{"compound": "Ag2O3SSiZn", "space_group": "Pc", "method": "r²SCAN", "calculated energy band gap [eV]": 1.25}
{"compound": "(11-20)-oriented ordered InAs0.5Sb0.5 surface", "space_group": "P3m1", "system": "6.8 Å thin film", "method": "PBE", "calculated energy band gap [eV]": 0.77, "expt.": "InAs0.5Sb0.5 (alloy, zinc blende, F-43m): band gap = 0.11 eV (film, 5 K, magneto-infrared transmission)"}
{"compound": "tantalum", "system": "thin (111)-oriented layer, t ≈ 10 Å, outermost Ta atoms replaced with Fe", "method": "PBE", "calculated energy band gap [eV]": 0.00}
{"compound": "(11-20)-oriented C2GeSi2Sn surface", "space_group": "P3m1", "system": "7.0 Å thin film", "method": "PBE", "calculated energy band gap [eV]": 0.15}
{"compound": "barium zirconium tin oxide Ba2ZrSnO6", "space_group": "P4/mmm", "method": "PBEsol", "calculated energy band gap [eV]": 2.38, "expt.": "BaZr0.5Sn0.5O3 (alloy, Pm-3m): band gap = 4.2 eV (UV-vis diffuse reflectance at room temperature)"}
{"compound": "Ti-W compound TiW2", "space_group": "C2/m", "system": "(100) surface, 3.9 Å thin film", "method": "PBE", "calculated energy band gap [eV]": 0.00}
{"compound": "Hf4S3SeTe4", "system": "atomically thin sheet", "method": "HSE06", "calculated energy band gap [eV]": 0.28}
{"compound": "silica", "space_group": "Cc", "method": "HSE06@PBE", "calculated energy band gap [eV]": 7.36, "expt.": "SiO2 (amorphous, fused silica): band gap = 8.9 eV"}
{"compound": "BiFS2Sr", "space_group": "P4/nmm", "system": "atomically thin sheet, layer number N = 1", "method": "HSE06@PBE", "calculated energy band gap [eV]": 1.28, "expt.": "BiFS2Sr (P4/nmm): optical gap = 1.07 eV (at an unstated temperature, by optical absorption, on a powder)"}
{"compound": "NbWMo2", "space_group": "Cmm2", "system": "(010) surface, 9.1 Å film", "method": "r²SCAN", "calculated energy band gap [eV]": 0.00}
{"compound": "hafnium tantalum carbide Hf2Ta3C5", "space_group": "Immm", "system": "(010) surface, 6.8 Å thin film", "method": "PBE", "calculated energy band gap [eV]": 0.00}
{"compound": "In4AsN2Sb", "space_group": "Pmm2", "method": "PBEsol+D3(BJ)", "calculated energy band gap [eV]": 0.00}